BaZnO2 (barium zincate) in P3121 by r2SCAN meta-GGA => bulk modulus K 93 GPa
HfNi6Si4 in P-6m2 by r2SCAN meta-GGA => bulk modulus K 207 GPa
BeCdS4Si in I-4 by r2SCAN+rVV10 => bulk modulus K 57 GPa
AuPd2Zr6 in I4/mmm by r2SCAN meta-GGA => bulk modulus K 129 GPa
AsBiSe3 in C2/m by r2SCAN+D4 => bulk modulus K 24 GPa
CdI2-type silicon disulfide in P-3m1 by r2SCAN+D4 => bulk modulus K 45 GPa
NiPtSi2 in P21/m by r2SCAN meta-GGA => bulk modulus K 188 GPa
ScVO4 (scandium vanadate) in P2/c by r2SCAN meta-GGA => bulk modulus K 158 GPa [experiment: ScVO4 (zircon, I41/amd): bulk modulus 178 GPa (300 K, high-pressure powder XRD)]
BeN2Th in Pnma by r2SCAN meta-GGA => bulk modulus K 129 GPa
Ni2ThY2 in Immm by r2SCAN meta-GGA => bulk modulus K 69 GPa
Bi9Te13 in Cm by r2SCAN+rVV10 => bulk modulus K 11 GPa
AuS2Tl in P4/mbm by r2SCAN meta-GGA => bulk modulus K 33 GPa
Zr3C2As2 in P-3m1 by r2SCAN meta-GGA => bulk modulus K 159 GPa
MgBeInAsTe2 in P63mc by r2SCAN+rVV10 => bulk modulus K 51 GPa
O10Sr4V3 in I4/mmm by r2SCAN meta-GGA => bulk modulus K 169 GPa
CaNPb in P4/nmm by r2SCAN+rVV10 => bulk modulus K 42 GPa
La4MgSi4 in Pnma by r2SCAN meta-GGA => bulk modulus K 62 GPa
pyrochlore lanthanum hafnate by r2SCAN meta-GGA => bulk modulus K 176 GPa
GeRu2Si in Pmma by r2SCAN meta-GGA => bulk modulus K 254 GPa
AcS2Sr in R-3m by r2SCAN meta-GGA => bulk modulus K 64 GPa
BBa2GeNPt in Imm2 by r2SCAN+rVV10 => bulk modulus K 55 GPa
CdCl2 in P-3m1 by r2SCAN+rVV10 => bulk modulus K 23 GPa
C12Ca4Pd3 in P-3m1 by r2SCAN meta-GGA => bulk modulus K 114 GPa
CaLa2O2 in I4/mmm by r2SCAN meta-GGA => bulk modulus K 29 GPa